- MoTa₂Se₃Te₃ [No. 156], at the lattice parameters of MoPt₂Se₃Te₃: LDA+SOC calculated band gap 0.00 eV
- TiPt₃Al₅ [No. 44]: WC density of states within about 0.2 eV of the Fermi level 0.590 states/eV per atom
- TiIr₂Ge [No. 225]: rSCAN (remark: doubtful: it includes the strain energy of another functional's geometry) energy of formation -0.41 eV per atom
- GeSi₇C₂ [No. 8]: r2SCAN mean distance from the Ge site to its 4 nearest neighbours 2.171 Å
- ZrCo₂P₂ [No. 139]: PBEsol+SOC density of states within about 0.2 eV of the Fermi level 0.487 states/eV per atom, largest spin moment on one atom 0.479 μB, largest orbital moment on one atom, in size 0.018 μB
- SrMn₂N₃ [No. 63], ε_biax = -2.25% in the (010) plane: MACE-MPA-0 (machine-learned potential) energy relative to the unstrained cell 5.352 meV/atom, mean in-plane stress, positive in tension -2.848 GPa
- Cs₃H₂F [No. 71]: PBEsol extinction coefficient at 193 nm 0.660
- WMnPd4 [P4/mmm]: AM05 (remark: not the ground state) calculated band gap 0.00 eV
- Ni₂V₂Se₃S₃ [No. 6]: HSE06 calculated band gap 0.00 eV
- HfCrIr₂ [No. 10]: PET-OMat-S (machine-learned potential) volume 15.4 Å³ per atom
- Mg2SSe [Pmmn]: r2SCAN volume 18.9 Å³ per atom
- Li₂MnSnSe₄ [No. 82], ε_biax = +3% in the (110) plane: PBEsol calculated band gap 0.91 eV [lab value: unstrained Li2MnSnSe4 (orthorhombic): band gap 2.03 eV]
- Ba6CdAu [I4/mmm]: r2SCAN density 4.749 g/cm³, mean distance to the nearest neighbour 3.700 Å, lattice constant a 5.938 Å, lattice constant c 22.47 Å, mean distance from the Cd site to its 8 nearest neighbours 3.533 Å
- As₂SnTeSe₄ [No. 1], at the lattice parameters of Sb₂SnTeSe₄: r2SCAN (remark: doubtful) hole mass (harmonic mean over directions) 0.840 m_e
- GaFe [No. 123], at the lattice parameters of PtFe: PBEsol mean distance to the nearest neighbour 2.642 Å, mean distance from the Ga site to its 12 nearest neighbours 2.661 Å
- Li2MgY3S6 [C2/m]: vdW-DF-cx volume 19.5 Å³ per atom
- Co5Ir [P4/mmm], -1.5% biaxial strain in the (001) plane, other dimensions held: PBEsol mean distance to the nearest neighbour 2.432 Å, shortest distance from Ir to its first shell of neighbours 2.511 Å, longest distance from Ir to its first shell of neighbours 2.553 Å
- MgSbTe2Br [C2/m], on the lattice of MgSbTe2I: PBEsol elastic Debye temperature 159.3 K
- MoPt₁₂ [No. 204]: EAM (force field) longitudinal speed of sound in a polycrystal 3.855 km/s, transverse speed of sound in a polycrystal 1.586 km/s, elastic Debye temperature 212.1 K
- Ga₈P₄As₃Sb [No. 156]: MACE-MPA-0 (machine-learned potential) (remark: without LO-TO splitting) top optical phonon 358 cm⁻¹
- VPO₅ [No. 15]: LDA+U volume 10.6 Å³ per atom [lab value: VPO5 (Pnma): volume 11.87 Å³/atom (diffraction)]
- GaAl3N3As [P3m1]: HSE06 calculated band gap 0.00 eV
- Nb2MoWS8 [Pmm2]: LDA density of states within about 0.4 eV of the Fermi level 0.516 states/eV per atom
- WTeO₆ [No. 65]: r2SCAN lattice constant a 7.312 Å, lattice constant b 12.68 Å, lattice constant c 7.568 Å, density 5.787 g/cm³, mean distance to the nearest neighbour 1.892 Å, shortest distance from O to its first shell of neighbours 1.888 Å
- SrFeAl₂ [No. 63]: MACE-MPA-0 (machine-learned potential) (remark: not the ground state) shear modulus (Hill average) 32.10 GPa, Young's modulus (Hill average) 79.18 GPa, Poisson's ratio (Hill average) 0.234, longitudinal speed of sound in a polycrystal 4.891 km/s, transverse speed of sound in a polycrystal 2.884 km/s, elastic Debye temperature 343.6 K
- NiCu₆Ge [No. 187], at the lattice parameters of PdCu₆Ge: SCAN density of states within about 0.2 eV of the Fermi level 0.362 states/eV per atom
- Ag2Sb2MnSe6 [C2], C2 order with 44% unlike pairs: MACE-MPA-0 (machine-learned potential) shear modulus (Hill average) 14.06 GPa, Young's modulus (Hill average) 37.43 GPa, highest zone-centre vibration of the computed cell 215.4 cm⁻¹, energy relative to the C2/m order -3.811 meV/atom, Poisson's ratio (Hill average) 0.331, longitudinal speed of sound in a polycrystal 3.037 km/s
- BaCu₃O₄ [No. 65]: OFR2 density of states within about 0.2 eV of the Fermi level 0.137 states/eV per atom, spin polarisation near the Fermi level 35.09 %
- FeMnCo2Pd8 [P-31m]: HSE06 density of states within about 0.4 eV of the Fermi level 0.458 states/eV per atom, spin polarisation near the Fermi level -45.15 %, largest spin moment on one atom 4.303 μB
- SnRe₂S₅Te [No. 156]: r²SCAN+D3(BJ) density 6.998 g/cm³, mean distance to the nearest neighbour 2.489 Å, lattice constant a 3.428 Å, lattice constant c 18.16 Å, mean distance from the Re site to its 6 nearest neighbours 2.480 Å
- hexagonal SrNiO3 [P63/mmc]: HSE06 calculated smallest direct gap 3.209 eV, median energy of the optical transitions 5.433 eV
- AgScTeS [I212121]: PBEsol mean electron mass 0.66 electron masses